First-principles data

When La2Sc3LuO9 [P3m1, no. 156] is calculated with HSE06+BSE, the refractive index at 589 nm with excitons is 2.155.

When SnMg3O4 [R-3m, no. 166] is calculated with DFT-r2SCAN, the density is 4.935 g/cm³, the mean distance to the nearest neighbour is 2.163 Å, the lattice constant a is 3.058 Å, the lattice constant c is 31.86 Å and the mean distance from the Sn site to its 6 nearest neighbours is 2.502 Å.

When AgSnBi [I4mm, no. 107] is calculated with DFT-HSE06, the density of states within about 0.2 eV of the Fermi level is 0.336 states/eV per atom.

When gold(I) iodide (AuI) [Cmcm, no. 63] is calculated with PBEsol+D3(BJ) (remark: doubtful: it relaxed to a cell whose proportions differ from the given one's by over 8%), the energy of formation is -0.14 eV per atom. In experiments on AuI (P42/ncm), the formation enthalpy is 0.2 kcal/mol (298 K).

We ran GAM on Ir5Ni [P4/mmm] and found that its density of states within about 0.2 eV of the Fermi level is 1.188 states/eV per atom.

We ran DFT-r2SCAN on NaRhF6 [R-3, no. 148] (+0.5% isotropic strain within the (0001) plane) and found that its lattice constant c is 14.60 Å, its mean distance to the nearest neighbour is 1.921 Å, its shortest distance from Na to its first shell of neighbours is 2.267 Å, its longest distance from Na to its first shell of neighbours is 2.267 Å and its strain normal to the (0001) plane is -0.366 %. Experiment gives unstrained NaRhF6 (R-3) a = 5.24, c = 14.62 Å (powder XRD).

When Pt2Pd3Si4 [P3m1, no. 156] (at p = 5 GPa) is calculated with r2SCAN+D3(BJ)-ATM+SOC, the volume is 15.4 Å³ per atom.

We ran r2SCANh on Ag2HfSO6 [Fm-3m] (at 10 GPa) and found that its calculated band gap is 3.79 eV.

We ran DFT-r2SCAN on NaCl-type neptunium monophosphide and found that its volume is 23.2 Å³ per atom.

When C28H24N2O4S4 [P-1, no. 2] is calculated with HSEsol, the calculated smallest direct gap is 1.931 eV.

When Ga6O [R-3m, no. 166] is calculated with DFT-r2SCAN (remark: without LO-TO splitting), the top optical phonon is 589 cm⁻¹.

We ran DFT-PBEsol on V4CrCo3 [P4/mmm, no. 123] (-2% isotropic strain within the (001) plane) (remark: doubtful) and found that its energy relative to the unstrained cell is 9.323 meV/atom.